Compound	Space group	System	Theory	Remark	Result	lab value
fluorite-type CoSi2	Fm-3m	-	GFN1-xTB (tight binding)	-	arithmetic mean of the Voigt and Reuss shear moduli 44.51 GPa; aggregate Young's modulus Y (VRH) 123.0 GPa; single-crystal elastic constant C11 218.4 GPa; single-crystal elastic constant C12 151.1 GPa; single-crystal elastic constant C44 53.67 GPa	Young's modulus 160 GPa, C11 225 GPa (single crystal, 298 K, ultrasonic), C12 138 GPa (single crystal, 298 K, ultrasonic), C44 84 GPa (single crystal, 298 K, ultrasonic)
PtAuNi₂Si₂	P3m1, no. 156	-	PET-OMat-S (machine-learned potential)	-	compression modulus 138 GPa	-
WO₃	P4/nmm, no. 129	-	DFT-PBE	without LO-TO splitting	highest optical phonon frequency at Γ 1011 cm^-1	-
ordered Ti₀.₅Zr₀.₅O₂	R3̄m, no. 166	at 6 GPa	DFT-PBEsol	-	lattice constant a 3.483 Å; unit-cell parameter c 16.67 Å; density ρ 5.775 g/cm3; average nearest-neighbor distance 2.072 Å; shortest Ti–X distance (X in the first shell) 2.028 Å; maximum distance from Ti to its first-shell neighbors 2.102 Å	Ti0.5Zr0.5O2 (orthorhombic, Pbcn) at ambient pressure: density 5.15 g/cm³ (theoretical density from unit cell)
Sc₅Al₂P₇	C2/m, no. 12	-1% biaxial strain in the (010) plane	DFT-r2SCAN	-	maximum distance from P to its first-shell neighbors 2.655 Å; lattice strain perpendicular to the (010) planes 0.437 %	-
FePd	P6₃/mmc, no. 194	-	DFT-PBE	-	ΔEf 0.00 eV per atom	-
BeCd3S2Se2	P3m1	+0.5% biaxial strain in the (11-20) plane	DFT-PBE	-	hole effective mass (harmonic mean over directions) 0.378 m_e	-
Ag₂Cu₃NiSn₂	Amm2, no. 38	+2% biaxial strain in the (001) plane	CHGNet 0.3.0 (machine-learned potential)	-	atomic volume 16.1 Å³ per atom	-
BaPbSn₂O₆	P4/mmm, no. 123	-	PBE0	-	calculated Eg^dir 4.213 eV	-
LiBGeO₄	I4̄, no. 82	-	SevenNet-0 (machine-learned potential)	-	lowest optical-branch frequency at the BZ center (negative for an imaginary mode) 217.2 cm^-1	-
PtNiAs	P4/nmm, no. 129	-	LAK	-	calculated Eg 0.00 eV	-
ordered In₀.₇₅Ga₀.₂₅Se	P3m1, no. 156	-	r2SCAN+D4	-	hole effective mass (harmonic mean over directions) 0.212 m_e	-
CsPb₄As₃	P4/mmm, no. 123	-	DFT-r2SCAN	-	ΔEf -0.15 eV per atom	-
HgZn3S4	P3m1	-1% biaxial strain in the (10-10) plane	PBE0@PBE	-	calculated Eg^dir 2.697 eV	-
CdHgZnSe3	C2221	-	PET-OMat-S (machine-learned potential)	-	S-wave velocity of the polycrystalline material 1.730 km s⁻¹; Debye temperature derived from elastic moduli 190.2 K	-
Bi₂Te₂S	R3m, no. 160	-	rev-vdW-DF2	-	ΔEf -0.32 eV per atom	-
AgAlC₂O₆	R3̄, no. 148	-	MACE-MPA-0 (machine-learned potential)	-	single-crystal elastic constant C44 17.66 GPa; Poisson's ratio from the Hill-averaged bulk and shear moduli 0.315; polycrystalline longitudinal elastic wave velocity vl 5.815 km s⁻¹; S-wave velocity of the polycrystalline material 3.020 km s⁻¹; Debye temperature derived from elastic moduli 455.6 K	-
tetragonal LaVO4	I41/amd	-	DFT-r2SCAN	-	magnetic moment 0.00 μB/atom	-
Al2Te3	P-3m1	+1.2% uniaxial strain along [11-20]	PBE+D3(BJ)	-	atomic volume 26.7 Å³ per atom	-
W3MoS8	P-6m2	-	GFN1-xTB (tight binding)	-	calculated Eg 0.81 eV	Mo0.25W0.75S2 (alloy, P63/mmc): band gap 2.27 eV (1 layer, 300 K, scanning tunnelling spectroscopy)
rhombohedral LaGaO3	R-3c	-0.75% biaxial strain in the (0001) plane	PET-OMAD-S (machine-learned potential)	-	lowest optical-branch frequency at the BZ center (negative for an imaginary mode) 102.4 cm^-1	-
Hf2Zr3VN6	C2	+1.5% uniaxial strain along [010]	DFT-PBEsol	-	atomic volume 11.3 Å³ per atom	-
Ni	Fm-3m	-	WC	-	compression modulus 212 GPa	bulk modulus 183 GPa (polycrystal, 293 K)
OsRu₃B₈	Amm2, no. 38	-	SevenNet-l3i5 (machine-learned potential)	-	atomic volume 9.2 Å³ per atom	-